Calculated properties

Formula	Symmetry	experimental value	Theory	Remark	Cell volume per atom [Å^3/atom]
Al4Co4Rh2Ru2TaTi3	Fmm2	-	DFT (PBEsol)	-	13.1
strontium pyroantimonate	Cmcm	-	DFT (PBEsol)	-	14.1
Sr-Au-Ga compound Sr2Au3Ga6	P-62m	-	MACE-MPA-0 (machine-learned potential)	-	22.1
MgCd3Se4	P-43m	-	DFT-LDA	-	26.6
Y4RuCu3	P4/mmm	-	r2SCAN meta-GGA	-	20.5
La-Y-Ga compound La2YGa6	R-3m	-	DFT (PBEsol)	-	22.1
potassium zinc phosphide KZnP	P-6m2	KZnP (P63/mmc): volume 24.48 Å³/atom (diffraction)	r2SCAN meta-GGA	-	24.3
Co-Ni-Pt-Al compound Co10NiPtAl4	Imm2	-	DFT (PBEsol)	-	11.3
BrCl5KRbTi	Imm2	-	r2SCAN meta-GGA	-	27.8
rubidium lithium zinc oxide RbLiZnO2	C2/m	-	r2SCAN meta-GGA	-	13.6
tantalum hemicarbide	Pnma	Ta2C (P-3m1): volume 13.77 Å³/atom (293 K, diffraction)	r2SCAN meta-GGA	-	13.8
Ta-Mo-Co compound Ta5Mo4Co	P4/mmm	-	EAM (force field)	-	16.3
Pd-Cu compound Pd8Cu3	C2/m	-	r2SCAN meta-GGA	-	14.1
ordered Fe8In0.5Ga0.5	C2/m	-	PET-OMat-S (machine-learned potential)	-	12.1
Zn-Ga compound Zn3Ga5	R-3m	-	WC	-	16.7
AlGeNdSi	P3m1	-	DFT (PBEsol)	-	20.7
Sr-Ni-Pd-Sn compound Sr2Ni3Pd3Sn	P1	-	HSE06 hybrid DFT	-	18.6
ordered In0.5Ga0.5AlS3	R3	-	DFT (PBEsol)	-	18.5
cesium silver gold bromide Cs8AgAuBr6	Immm	-	HSE06 hybrid DFT	-	51.0
Sc2In2S	R-3m	-	PET-MAD-S 1.6 (machine-learned potential)	-	22.3
thallium iron selenide TlFeSe2	C2/m	volume 25.75 Å³/atom (diffraction)	MACE-MPA-0 (machine-learned potential)	not the ground state; doubtful: it relaxed to a cell whose proportions differ from the given one's by over 8%	25.5
Rh-In compound RhIn3	Pnma	-	r2SCAN meta-GGA	-	20.8
Fe2RuNi2Cu	C2	-	PET-OMat-S (machine-learned potential)	-	11.7
Mo2As2P	Cm	-	HISS	-	16.3
Pd4Ag2Hg	Immm	-	DFT (PBEsol)	-	15.8
BiClF2	Cmcm	-	r2SCAN meta-GGA	-	17.2
Fe-Pt-Pd-Ni compound Fe5Pt2PdNi2	Pmmm	-	DFT (PBEsol)	-	12.4
ordered CaZnSi0.5Ge0.5	P-6m2	-	r²SCAN+D3(BJ)	-	20.8
ordered In0.2Al0.8P	I-4	-	r²SCAN+D3(BJ)-ATM	-	21.2
LaPrSc2Pt4Ge4	C2/m	-	MACE-MPA-0 (machine-learned potential)	-	20.2
Rh-Mg-In compound Rh3Mg2In	P4/mmm	-	DFT (PBEsol)	-	15.2
K-Mg-Zn-Bi compound KMg3ZnBi3	R3m	-	r2SCAN meta-GGA	-	31.2